With PBEsol+DMFT, we obtain for RhZr2 (space group I4/mcm) a theoretical E_gap of 0.0 eV. In the lab, RhZr2 (I4/mcm) shows a band gap of 0 eV (a metal, no gap).
With vdW-DF3-opt2, we obtain for orthorhombic NaBO₂ (space group Cmc2₁, No. 36) a theoretical E_gap of 4.1 eV.
With PBEsol, we obtain for orthorhombic IrRuCu₂Al₄ (space group Cmm2, No. 35) a theoretical E_gap of 0.0 eV.
Calculations on rhombohedral In₂Al₅As₄P₃ (space group R3m, No. 160) (biaxially strained by -0.5% in the (0001) plane) with HSE06 yield a theoretical E_gap of 1.5 eV.
Calculations on orthorhombic Fe₅Ga (space group Cmmm, No. 65) (under biaxial strain of +1.6% in the (001) plane, other dimensions fixed) with HSE06 yield a theoretical E_gap of 0.0 eV.
Calculations on rhombohedral ordered CoPSe₀.₂₅S₀.₇₅ (space group R3, No. 146) (biaxially strained by +1.2% in the (10-10) plane) with HSE06 yield a theoretical E_gap of 1.9 eV.
With r2SCAN, we obtain for wurtzite-derived Zn₂PN₃ (biaxially strained by -1% in the (010) plane) a theoretical E_gap of 3.2 eV. Measurements on unstrained Zn2PN3 (Cmc21) find a band gap of 3.8 eV (powder, 295 K, diffuse reflectance).
Calculations on monoclinic ordered TiI₀.₅Cl₀.₅Br₂ (space group Pm, No. 6) (at the lattice parameters of Zr₂IClBr₄) with r2SCAN yield a theoretical E_gap of 0.6 eV.
With PBEsol, we obtain for cubic Be₃ZnSe₄ (space group P-43m, No. 215) (biaxially strained by +1% in the (110) plane) a theoretical E_gap of 2.5 eV.
Calculations on monoclinic In₃AlN₃As (space group Cm, No. 8) with optB86b-vdW (remark: doubtful: the gap is so narrow that the bands may be crossed or inverted) yield a theoretical E_gap of 0.1 eV.
With r2SCAN, we obtain for triclinic Sr₂In₂Si₂PN₅ (space group P1, No. 1) a theoretical E_gap of 1.9 eV.
With PBEsol+DMFT, we obtain for tetragonal AgCu₂InSe₄ (space group I-42m, No. 121) (at the lattice parameters of AgCd₂InSe₄) a theoretical E_gap of 0.0 eV.
Calculations on trigonal CsLaHgBr₆ (space group P312, No. 149) (under 1 GPa pressure) with HSE06 yield a theoretical E_gap of 3.2 eV.
With PBEsol, we obtain for orthorhombic CsPbBr₃ (space group Cmcm, No. 63) (biaxially strained by +1.2% in the (010) plane) a theoretical E_gap of 2.5 eV.
With rev-vdW-DF2, we obtain for orthorhombic PdNiAuIn (space group Pmmm, No. 47) (biaxially strained by -3% in the (001) plane) a theoretical E_gap of 0.0 eV.
Calculations on orthorhombic InBr (space group Cmcm, No. 63) (at the lattice parameters of InI) with PBEsol yield a theoretical E_gap of 1.2 eV. In the lab, unstrained InBr (Cmcm) shows a band gap of 2.13 eV (single crystal, 2 K, wavelength-modulated absorption).